rock-salt TiC in Fm-3m, (100) surface by r2SCAN+rVV10 -> workfunction 4.7 eV; vs measured: work function = 4.1 eV (rocksalt, (100) face)
Ag8B7C32N32Nb in R3, rhombohedral by r2SCAN -> ρ 2.04 g/cm3, formation energy ΔE_cp relative to the most competing phases 617 meV/atom, cohesive energy E_c 5.54 eV per atom
CCdN2 in R-3m, rhombohedral by HSE06+D3 -> average volume per atom 13 Å3/atom; vs measured: volume = 13.10 Å³/atom (diffraction)
FNSi in Pmn2_1, orthorhombic by r2SCAN+rVV10 -> formation energy from the elements -2.2 eV per atom
Gd4I5Si in C2/m, monoclinic by r2SCAN -> maximum local moment m_max 7.12 Bohr magnetons, magnetisation μ_0M 0.00 T, abs(P(E_F)) 0.00 %, ferromagnetic stabilization energy relative to the lowest competing magnetic order -23 meV per magnetic atom
ordered ScSe0.8S0.2 in I4/m, tetragonal by r2SCAN+rVV10 -> {001} Wulff area fraction 34 %
Co2Lu3Si3(010) surface in Cmcm, orthorhombic by r2SCAN -> workfunction 3.1 eV
Ge2MgY2(130) surface in Cmmm, orthorhombic by r2SCAN -> workfunction 3.9 eV
LiGe2N3 in Cmc21 by r2SCAN -> rigidity modulus 95 GPa, Young modulus 230 GPa
Ga3Rh(111) surface in P4_2/mnm, tetragonal by r2SCAN -> workfunction 4.5 eV
BiCaClO2(100) surface in P2_1/m, monoclinic by r2SCAN -> ionization potential (IP) 6.7 eV
LiO4PRb2 in Cmc2_1, orthorhombic, gap: HSE06, wavelength: 589, thickness: 500 by an independent-particle absorption spectrum (r2SCAN+rVV10, shifted to HSE06's gap) -> calculated energy of the absorption threshold above the fundamental gap 1.37 eV, index of refraction at 589 nm 1.59, birefringence value (Δn) at λ = 589 nm 0.008
CaCr7Mn16O32 in P1, triclinic by HSE06 (remark: the magnetic order is undecided) -> net spin moment 0.1 μB/atom
chalcopyrite As2GeMg by G0W0 with the Wannier-Mott model (from r2SCAN) (remark: with the binding by the Wannier-Mott model) -> calculated optical band gap (G0W0-BSE) 1.76 eV, lowest direct exciton energy (G0W0+BSE) 1.76 eV
Ca3BN3 in P4/mmm, bands: hse06, direction: fastest, kelvin: 300, field: 100, length: 50 by ensemble Monte Carlo (on r2SCAN's valleys corrected by HSE06) -> peak electron drift velocity 1.79 10⁷ cm/s, electric field to reach 90% of the maximum electron drift velocity 270 kV/cm, field strength at which the electron drift velocity v_d peaks 400 kV/cm, drop in electron drift velocity from its peak to its value at twice the peak field 23 %, drift velocity of electrons in an electric field of 100 kV/cm 0.94 10⁷ cm/s, ensemble-averaged electron energy at a field strength of 100 kV/cm 0.053 eV
BeTe in F-43m, cubic by r2SCAN+rVV10 -> ρ 5.06 g/cm3, formation energy ΔE_cp relative to the most competing phases -461 meV/atom, cohesive energy E_c 3.66 eV per atom; vs measured: density = 5.09 g/cm³ (zincblende, calculated (X-ray) density), cohesive energy = 661 kJ/mol (heats of formation)
TiNbB2 in Amm2, (001) surface by r2SCAN (remark: on the Nb side of (001), next to Nb) -> kinetic barrier to dissociation of surface-bound NH3 with the r2SCAN meta-GGA 0.51 eV, r2SCAN energy of NH3 fragments coadsorbed on neighboring sites -2.48 eV, r²SCAN transition state energy for dissociative chemisorption of NH3 -0.566 eV
As32Cd7Ge8In16Re in I-42m, tetragonal by r2SCAN+rVV10 -> average volume per atom 26 Å3/atom
AlAs2Zr6 in P-62m, hexagonal by r2SCAN -> formation energy from the elements -0.8 eV per atom
LaPO4 in P21/c by r2SCAN+U, at the excited state's structure -> depth of the Ce³⁺ 5d level below the conduction band minimum 1.51 eV
LaO4Y in Cm, monoclinic by evGW0 from r2SCAN -> minimum direct band gap (evGW0) 6.76 eV
As7Ca8F8GeMg8O32 in C2, monoclinic by r2SCANh -> formation energy from the elements -2.7 eV per atom
Ni6Pb5Y3 in Immm, orthorhombic by r2SCAN -> average volume per atom 19 Å3/atom
AlFe2Mn in I4/mmm, tetragonal by r2SCAN -> net spin moment 0.0 μB/atom; vs measured: AlFe2Mn (Fm-3m): saturation moment per atom = 0.295 μB (spontaneous magnetisation)